When CsErS2 (space group R-3m) (-2.4% biaxial strain in the (0001) plane) is calculated with PET-OMat-S (machine-learned potential), the volume is 28 Å³/atom.
When lithium gallium diselenide (space group I-42d) is calculated with PET-MAD-S 1.6 (machine-learned potential), the bulk modulus is 38 GPa.
We ran HSE06+D3(BJ) on HfZrTiSe4S2 (space group Cm) and found that its volume is 22 Å³/atom.
When Zr3Ir2In3 (space group P-62m) is calculated with MS2, the volume is 20 Å³/atom.
We ran PET-OMat-S (machine-learned potential) on CoCuAl2 (space group Fm-3m) and found that its bulk modulus is 145 GPa.
When Ba2LiO2Br (space group R-3m) is calculated with r2SCAN+D4, the static dielectric constant is 8.
We ran DFT-r2SCAN on V3Mo2 (space group I4/mmm) and found that its resistivity times mean free path, ρλ (along c) is 7.846 10⁻¹⁶ Ω m².
We ran r2SCAN+D3(BJ) on Sr2TeBr2 (space group R-3m) and found that its volume is 37 Å³/atom.
We ran DFT-r2SCAN on MgScGa2 (space group P4/mmm) and found that its volume is 18 Å³/atom.
When CaLaTeSe (space group R3m) is calculated with DFT (LDA), the formation energy is -1.8 eV/atom.
When Ca2Rh3Pd (space group R-3m) is calculated with r2SCAN+rVV10, the volume is 18 Å³/atom.
Experimentally, ZrCo2Sn (Fm-3m) has a volume of 15.13 Å³/atom (diffraction). We ran PET-OMat-S (machine-learned potential) on ZrCo2Sn (space group I4/mmm) and found that its volume is 16 Å³/atom.
We ran DFT-r2SCAN on KHSe (space group R3m) and found that its lowest optical phonon at the zone centre (negative if imaginary) is 91.34 cm⁻¹.
We ran DFT-r2SCAN on HfMnCuRh (space group F-43m) (on the lattice of HfMnIrRh) and found that its magnetic moment is 1.1 μB/atom.
We ran DFT-PBEsol on Be3ZnSe4 (space group P-43m) (at 2.5 GPa) (remark: without LO-TO splitting) and found that its highest zone-center phonon is 574 cm-1.
When In4N2PAs (space group Cm) is calculated with DFT-HSE06, the density of states within about 0.4 eV of the Fermi level is 0.092 states/eV per atom.
When MgAl2GeO6 (space group R3) (on the lattice of MgAl2SnO6) is calculated with EV93, the calculated smallest direct gap is 4.243 eV.
We ran PBEsol+DMFT on TaCoCu4 (space group F-43m) and found that its largest lasting moment of a d shell in the paramagnet is 0.279 μB, its largest instantaneous moment of a d shell is 1.487 μB and its mass enhancement of the quasiparticles is 1.264.
We ran BEEF-vdW on Y2Zn2NiPtGe4 (space group C222) and found that its formation energy is -0.6 eV/atom.
When CdHg3Te4 (space group R3m) (at 1 GPa) is calculated with DFT-PBEsol, the volume is 34 Å³/atom.
We ran PET-MAD-S 1.6 (machine-learned potential) on Y2PdAl6 (space group P-3m1) and found that its lowest optical phonon at the zone centre (negative if imaginary) is 96.81 cm⁻¹.
We ran DFT (LDA) on HfSiO4 (space group I41/amd) (-1% biaxial strain in the (110) plane) and found that its calculated smallest direct gap is 5.814 eV.
When RbAg3Se2 (space group P-3m1) is calculated with MGGAC, the electron effective mass is 0.45 m_e.
As measured, Fe2B (I4/mcm) at ambient pressure has a volume of 9.24 Å³/atom (diffraction). When tetragonal Fe2B (space group I4/mcm) (at 8 GPa) is calculated with PET-OMat-S (machine-learned potential), the volume is 9 Å³/atom.